monoclinic Mn2O(PO4) [C2/c] was studied in r2SCAN+U, where its theoretical band-gap energy equals 0.78 eV. orthorhombic inverse perovskite Ca3SiO [Pnma] was studied in HSE06, where its theoretical band-gap energy equals 0.61 eV. In the lab, Ca3SiO (Pnma) shows a band gap of 0.87 eV (powder, diffuse reflectance). Within HSE06, monoclinic YBeVO4 [P2_1/m] is found to have a theoretical band-gap energy of 3.04 eV. Within HSE06, rhombohedral SiSe [R3m] is found to have a theoretical band-gap energy of 0.15 eV. LiBeBi [P63mc] was studied in HSE06, where its theoretical band-gap energy equals 1.09 eV. Within HSE06, monoclinic BiMnSiO5 [C2/c] is found to have a theoretical band-gap energy of 3.73 eV. monoclinic BaAlSn3 [Cm] was studied in r2SCAN, where its theoretical band-gap energy equals 0.00 eV. triclinic CaHg3As6O18Br2 [P-1] was studied in r2SCAN+rVV10, where its theoretical band-gap energy equals 2.06 eV. tetragonal TeF4 [P4_1] was studied in HSE06, where its theoretical band-gap energy equals 5.92 eV. Within r2SCAN+U, triclinic MnFeV2O6 [P1] is found to have a theoretical band-gap energy of 1.25 eV. BiNi2AlO6 [R3] was studied in r2SCAN+U+rVV10, where its theoretical band-gap energy equals 1.23 eV. Within r2SCAN, hexagonal NiSi [P6/mmm] is found to have a theoretical band-gap energy of 0.00 eV. In the lab, NiSi (Pnma) shows a band gap of 0 eV (a metal, no gap). Within HSE06, orthorhombic BiRuO4 [Cmcm] is found to have a theoretical band-gap energy of 2.02 eV. Within r2SCAN, La3O4 [C2/m] is found to have a theoretical band-gap energy of 0.69 eV. monoclinic P2Te3 [P2/m] (NSP calculation) was studied in r2SCAN+rVV10, where its theoretical band-gap energy equals 0.00 eV. TlGaSe2 [C2/c] was studied in r2SCAN+rVV10, where its theoretical band-gap energy equals 1.50 eV. Measurements on TlGaSe2 (monoclinic, C2/c) find a band gap of 1.95 eV (indirect).